DFT results

r²SCAN run on CaPbBi2O8 (space group P2) finished: shear modulus = 41 GPa, Young's modulus = 110 GPa
r²SCAN run on Ti2VAl (space group Cmcm), (041)-oriented surface finished: surface energy = 2.11 J/m2
r²SCAN run on Cu2Sb-type MnAlGe (space group P4/nmm) finished: volume = 14.9 Å³/atom; vs lab value: volume = 15.15 Å³/atom (diffraction)
r²SCAN run on Mg2V3S5 (space group C2/c) finished: shear modulus = 60 GPa, Young's modulus = 147 GPa
r²SCAN+rVV10 run on AsF5 (space group P63/mmc) finished: bulk modulus = 16 GPa
r²SCAN+DMFT at 600 K with J = 0.42 eV run on BaTcO3 (space group Pm-3m), j: 0.42, double counting: following, bands: r2scan, kelvin: 600 finished: magnetic ions' share of the states at the poorer edge of the gap by DMFT, taken as 0 if there is no gap or a wide band sets it = 0.00 %
HSEsol run on Li4SnTeSe3 (space group Aea2) finished: volume = 24.5 Å³/atom
r²SCANh run on bixbyite-type Ti2O3 finished: largest atomic moment = 0.72 μB, magnetisation = 0.43 T, lead of parallel spins over the best other order = 1 meV per magnetic atom
r²SCAN run on lautite (CuAsS) (space group Pnma) finished: density = 4.90 g/cm³, energy above competing phases = -12 meV/atom, cohesive energy = 3.48 eV/atom, states at Fermi level = 0.02 per eV per atom; vs lab value: CuAsS (lautite, Pna21): density = 4.9 g/cm³
PET-MAD, harmonic, on a structure that the potential relaxed and DFT didn't run on Ta3Sb4 (space group C2/m) finished: lowest optical phonon at Γ (negative if imaginary) by a learned potential = 12 cm⁻¹, highest phonon at Γ without the LO shift by a learned potential = 210 cm⁻¹, lowest phonon among the waves that double the cell (negative if imaginary) by a learned potential = 6 cm⁻¹, most imaginary phonon (negative, or 0 if there is none) by a learned potential = 0 cm⁻¹, top of the phonon spectrum by a learned potential = 214 cm⁻¹, mean phonon frequency by a learned potential = 132 cm⁻¹
r²SCAN+rVV10 run on K2PrCl5 (space group Pnma), (100)-oriented surface finished: surface energy = 0.32 J/m2
r²SCAN run on Y2CuHfO6 (space group Pc) finished: net magnetic moment = 0.00 μB/atom